{"formula": "trigonal NbTiCAs", "sg": "P-3m1", "case": "N_C (next to 6 Nb), 1/8 substitution", "xc": "DFT (PBEsol)", "D(E) averaged from about 0.4 eV below to about 0.4 eV above EF [states/eV per atom]": 0.294}
{"formula": "trigonal TaW2VS8", "sg": "P3m1", "xc": "DFT-LDA", "D(E) averaged from about 0.4 eV below to about 0.4 eV above EF [states/eV per atom]": 0.366, "spin polarisation near the Fermi level [%]": -1.86, "largest single-site spin moment (m_max) [μB]": 0.359}
{"formula": "cubic VMg2O4", "sg": "Fd-3m", "case": "Ga_Mg, 1/8 substitution", "xc": "r2SCAN meta-GGA", "D(E) averaged from about 0.4 eV below to about 0.4 eV above EF [states/eV per atom]": 0.310, "spin polarisation near the Fermi level [%]": 100, "total spin magnetic moment of the cell [μB]": 5, "largest single-site spin moment (m_max) [μB]": 1.338}
{"formula": "SrPt2B", "sg": "P3212", "case": "N substituting for B, 1 in 9", "xc": "r2SCAN meta-GGA", "D(E) averaged from about 0.4 eV below to about 0.4 eV above EF [states/eV per atom]": 0.304}
{"formula": "TiAu2", "sg": "I4/mmm", "xc": "DFT (PBEsol)", "D(E) averaged from about 0.4 eV below to about 0.4 eV above EF [states/eV per atom]": 0.686, "spin polarisation near the Fermi level [%]": 19.18, "largest single-site spin moment (m_max) [μB]": 0.226}
{"formula": "trigonal La3GeS2", "sg": "P-3m1", "case": "Si_Ge, 1/4 substitution", "xc": "optPBE-vdW", "D(E) averaged from about 0.4 eV below to about 0.4 eV above EF [states/eV per atom]": 0.548}
{"formula": "trigonal Pt2YSrP2", "sg": "P-3m1", "case": "S_P, 1/8 substitution", "xc": "DFT (PBEsol)", "D(E) averaged from about 0.4 eV below to about 0.4 eV above EF [states/eV per atom]": 0.297}
{"formula": "triclinic Ag3As2O8", "sg": "P-1", "xc": "r2SCAN+D3(BJ)-ATM", "D(E) averaged from about 0.4 eV below to about 0.4 eV above EF [states/eV per atom]": 0.317}
{"formula": "trigonal In2Te", "sg": "P-3m1", "case": "Bi_Te, 1/9 substitution", "xc": "HISS", "remark": "doubtful", "D(E) averaged from about 0.4 eV below to about 0.4 eV above EF [states/eV per atom]": 0.227}
{"formula": "tetragonal Sn2GaSb", "sg": "I-42d", "case": "Cd_Ga, 1/8 substitution", "xc": "r2SCAN meta-GGA", "D(E) averaged from about 0.4 eV below to about 0.4 eV above EF [states/eV per atom]": 0.141}
{"formula": "LaNiPt3Ga6", "sg": "P-6m2", "xc": "HSE06 hybrid DFT", "D(E) averaged from about 0.4 eV below to about 0.4 eV above EF [states/eV per atom]": 0.295}
{"formula": "orthorhombic Al5Cu2Co2Ru", "sg": "Amm2", "xc": "HSE12s", "D(E) averaged from about 0.4 eV below to about 0.4 eV above EF [states/eV per atom]": 0.171, "spin polarisation near the Fermi level [%]": 14.58, "largest single-site spin moment (m_max) [μB]": 1.858}
{"formula": "Pt3In8Ga", "sg": "Pm-3m", "xc": "r2SCAN meta-GGA", "D(E) averaged from about 0.4 eV below to about 0.4 eV above EF [states/eV per atom]": 0.319}
{"formula": "tetragonal Al4PtIr3", "sg": "P4/mmm", "case": "Al_Pt^0, 32-site supercell", "xc": "HSE06 hybrid DFT", "D(E) averaged from about 0.4 eV below to about 0.4 eV above EF [states/eV per atom]": 0.189}
{"formula": "rhombohedral V3C2", "sg": "R-3c", "case": "H_i^0, 40-site supercell", "xc": "HSE06 hybrid DFT", "D(E) averaged from about 0.4 eV below to about 0.4 eV above EF [states/eV per atom]": 0.416}
{"formula": "TaHf2SSe5", "case": "atomically thin sheet", "xc": "HISS", "remark": "doubtful", "D(E) averaged from about 0.4 eV below to about 0.4 eV above EF [states/eV per atom]": 0.270}
{"formula": "A15 Mo3Al", "sg": "Pm-3n", "xc": "optB88-vdW", "D(E) averaged from about 0.4 eV below to about 0.4 eV above EF [states/eV per atom]": 0.452}
{"formula": "tetragonal Cu4CaSi3", "sg": "P4/mmm", "case": "V_Cu^0, 32-site supercell", "xc": "EV93", "D(E) averaged from about 0.4 eV below to about 0.4 eV above EF [states/eV per atom]": 0.384}
{"formula": "HfTiSe2Te2", "sg": "P-3m1", "xc": "HSE06+D3(BJ)", "D(E) averaged from about 0.4 eV below to about 0.4 eV above EF [states/eV per atom]": 0.318}
{"formula": "Zn3In2Ge3N8", "sg": "Cmm2", "case": "neutral In vacancy (site 2 of 2), 32-atom cell", "xc": "DFT (PBEsol)", "D(E) averaged from about 0.4 eV below to about 0.4 eV above EF [states/eV per atom]": 0.250}
{"formula": "CaC2-type YC2", "case": "Hf_Y, 1/8 substitution", "xc": "vdW-DF3-opt2", "D(E) averaged from about 0.4 eV below to about 0.4 eV above EF [states/eV per atom]": 0.268}
{"formula": "rhombohedral Al3Pt4Sc", "sg": "R-3m", "case": "Pt_Sc^0, 32-site supercell", "xc": "HSE12s", "D(E) averaged from about 0.4 eV below to about 0.4 eV above EF [states/eV per atom]": 0.249}
{"formula": "tetragonal InMgBa4", "sg": "P4/mmm", "case": "Mg_Ba^0 (13-fold site), 24-site supercell", "xc": "WC", "D(E) averaged from about 0.4 eV below to about 0.4 eV above EF [states/eV per atom]": 0.948}
{"formula": "L12 GaFe3", "xc": "DFT (PBEsol)", "D(E) averaged from about 0.4 eV below to about 0.4 eV above EF [states/eV per atom]": 0.676, "spin polarisation near the Fermi level [%]": -14.33, "largest single-site spin moment (m_max) [μB]": 2.344, "experimental value": "GaFe3 (Fm-3m): ordered moment = 2.5 μB (for Fe)"}